Calculated properties

When Te (P3221) is measured, the volume is 33.94 Å³/atom (diffraction). trigonal tellurium in P3₂21 was studied in PBE+D3, where its volume equals 33.4 Å³ per atom.